Computed values

According to PBE+U, Mg2Cr3AlO8 (C2/m) has a volume of 11 Å³ per atom.
According to DFT (PBEsol), TlMg2Sr (P4/mmm) has a lattice constant a of 3.914 Å, a lattice constant c of 7.509 Å, a density of 4.918 g/cm³ and a mean distance to the nearest neighbour of 3.224 Å.
At the DFT (PBE) level, a two-dimensional crystal of PbO (+3% uniaxial strain in its plane, at right angles to a shortest lattice vector) shows an energy relative to the unstrained cell of -0.019 meV/atom and a uniaxial stress, positive in tension of 0.002 N/m.
At the DFT (r2SCAN) level, a two-dimensional crystal of HfS2 shows an electron affinity of 5.0 eV.
According to BLYP, CdSiMoO6 (P312) (+1.2% uniaxial strain along [1-100]) has an energy relative to the unstrained cell of 0.929 meV/atom and a uniaxial stress, positive in tension of 2.006 GPa.
At the PET-MAD-S 1.6 (machine-learned potential) level, rock salt ZrN (+1.5% biaxial strain in the (001) plane) shows an energy relative to the unstrained cell of 8.617 meV/atom and a mean in-plane stress, positive in tension of 7.264 GPa.
At the DFT (LDA) level, hexagonal GaN shows a lattice constant a of 3.154 Å, a lattice constant c of 5.143 Å, a density of 6.274 g/cm³, a mean distance to the nearest neighbour of 1.929 Å and a shortest distance from Ga to another atom of 1.929 Å. In experiments on GaN (P63mc), a = 3.189, c = 5.185 Å (wurtzite, 298 K) and the density is 6.1 g/cm³ (wurtzite, 300 K).
At the SevenNet-0 (machine-learned potential) level, ordered PbTe0.5S0.5 (Imma) shows an energy of formation of -0.3 eV per atom.
At the optB86b-vdW level, Li6PAs (P-6m2) (+3% biaxial strain in the (10-10) plane) shows a hole mass (harmonic mean over directions) of 0.483 m_e, an energy relative to the unstrained cell of 7.076 meV/atom and a mean in-plane stress, positive in tension of 2.544 GPa.
At the GFN1-xTB (tight binding) level, 4H-SiC (-3.6% biaxial strain in the (0001) plane, other dimensions held) shows a mean electron mass of 0.52 electron masses. Experiment gives unstrained SiC (4H, P63mc) an electron mass of 0.36 m_e (300 K).
According to DFT (PBEsol), MgZn3O4 (P3m1) (+1% biaxial strain in the (0001) plane) has a calculated band gap of 1.1 eV. Experiment gives Mg0.25Zn0.75O (alloy, wurtzite, P63mc) a band gap of 3.8 eV (film, 300 K, optical absorption).
According to DFT (PBE), RuNiAl2 (P4/mmm) has an energy of formation of -0.7 eV per atom.
According to SevenNet-l3i5 (machine-learned potential), RhKRbF6 (F-43m) (+1.5% uniaxial strain along [001]) has a volume of 18 Å³ per atom.
At the PBE+D3(BJ) level, 6H-CdI2 (P-3m1) shows an energy of formation of -0.9 eV per atom. Measurements on CdI2 (hexagonal) find a formation enthalpy of -203.3 kJ/mol (298 K).
According to DFT (PBEsol), ordered FeS0.5Se0.5 (P-6m2) (at 4 GPa) has a volume of 12 Å³ per atom.
At the DFT (PBE) level, Hg3Ni2P10 (R3m) shows a largest spin moment on one atom of 0.000 μB.